Calculated properties

Within LDA, Hg substituting for In in In2S3 (R-3c) (1 in 12) is found to have a substitution energy E_sub of 2.29 eV. Within LDA, a two-dimensional structure of TiPS₃ (#148) (3 ML) (remark: doubtful) is found to have a magnetic moment of 0.00 μB per atom. Within vdW-DF-cx, a neutral missing titanium atom (VTi) in 1T-TiTe₂ (#164) (27-atom host supercell, Te-rich regime) (remark: doubtful: it includes the strain energy of another functional's geometry) is found to have a formation enthalpy of 1.22 eV. Within SevenNet-l3i5 (machine-learned potential), La₃LuO₄Cl₄ (#107) is found to have a cell volume per atom of 19.2 Å³/atom. N substituting for O (next to 2 Ge and 1 Sn) in ZrSnGeSiO8 (Pm) (6.25% N) was studied in r²SCAN, where its net spin magnetic moment per cell equals 0.999 Bohr magnetons. ordered Ga₀.₇₅Al₀.₂₅As₀.₇₅Sb₀.₂₅ (#156) was studied in PET-OMAD-S (machine-learned potential) (remark: without LO-TO splitting), where its highest phonon wavenumber at q = 0 (without LO–TO splitting) equals 335 1/cm. The (0001) surface of WPb2 (P6222) (7.6 Å film) was studied in optB86b-vdW, where its calculated energy band gap equals 0.00 eV. A silicon atom occupying an aluminum lattice site (SiAl) (12-fold site) in Pt₃Zn₃Al₂ (#6) (1 of 8 replaced) was studied in r²SCAN, where its substitution energy E_sub equals 1.13 eV. Within LDA+SOC, Sn substituting for Sb (site 2 of 3) in In6PSb5 (P-3m1) (20% Sn) (remark: doubtful: the k-mesh, or the interpolation on it, may be too coarse) is found to have a DOS near E_F (about ±0.4 eV) of 0.535 states/eV per atom. Within PBEsol, Ag(111) (4.8 Å thin film) is found to have a vacuum work function of 4.71 eV. As measured, the (111) surface of Ag (Fm-3m) has a work function of 4.6 eV (fcc, (111) face, 300 K, UPS secondary electron cutoff). A neutral H interstitial in ZnGeN2 (P3m1) (36-atom cell, from the pure elements) was studied in PET-OMat-S (machine-learned potential), where its formation enthalpy equals 0.31 eV. ordered W₀.₅Mo₀.₅Si₂(010) (#65) (15.8 Å thin film) was studied in LDA, where its DOS near E_F (about ±0.2 eV) equals 0.336 states/eV per atom. A neutral missing magnesium atom (VMg) in ordered Mg₀.₅Zn₀.₅O (#156) (36-site supercell) was studied in PBEsol, where its net spin magnetic moment per cell equals 2 Bohr magnetons and its largest on-site spin moment equals 0.260 Bohr magnetons. Within LAK, a (101)-cut slab of GeO₂ (with a thickness of about 7 Å) is found to have a CBM depth below vacuum of 4.70 eV. A two-dimensional structure of ordered SnSTe₀.₂₅Se₀.₇₅ was studied in SevenNet-l3i5 (machine-learned potential) (remark: doubtful: the cell and its end members may not have kept one structure), where its mixing energy relative to isostructural SnSSe and SnSTe sheets equals 2.336 meV per atom. Within PBEsol, MnW₃ (#225) is found to have a cell volume per atom of 14.5 Å³/atom.